Formula  Symmetry  measured  Functional  Result
CaMg2 intermetallic  #194  a = 6.271, c = 10.17 Å  r2SCAN  lattice constant a 6.234 Å; lattice constant c 10.020 Å
columbite CoNb2O6  -  a = 14.134, b = 5.702, c = 5.038 Å (orthorhombic columbite, 2.5 K, Pbcn setting, diffraction, on the paper's own axes)  BLYP  lattice constant a 14.337 Å; lattice constant b 5.858 Å; lattice constant c 5.122 Å
Ni3Ti-type ZrPd3  -  a = 5.612, c = 9.235 Å (DO24)  B3LYP  lattice constant a 5.714 Å; lattice constant c 9.432 Å
KAsSe2  #9  -  PBE  lattice constant a 7.935 Å; lattice constant b 11.228 Å; lattice constant c 12.886 Å; cell angle β 107.24 degrees
B20 PtAl  #198  a = 4.863 Å (FeSi type, powder XRD with LaB6 standard)  r2SCAN  lattice constant a 4.875 Å
LiNiPO4  #62  a = 10.033, b = 5.857, c = 4.679 Å (powder X-ray diffraction, on the paper's own axes)  r²SCAN+D4  lattice constant a 9.964 Å; lattice constant b 5.819 Å; lattice constant c 4.655 Å
LaPt intermetallic  #63  a = 3.974, b = 11.037, c = 4.558 Å (on the paper's own axes)  LAK  lattice constant a 4.055 Å; lattice constant b 11.411 Å; lattice constant c 4.661 Å
Ba6BiB3S12  #14  -  HSE06+D3  lattice constant a 12.741 Å; lattice constant b 20.860 Å; lattice constant c 8.208 Å; cell angle β 101.39 degrees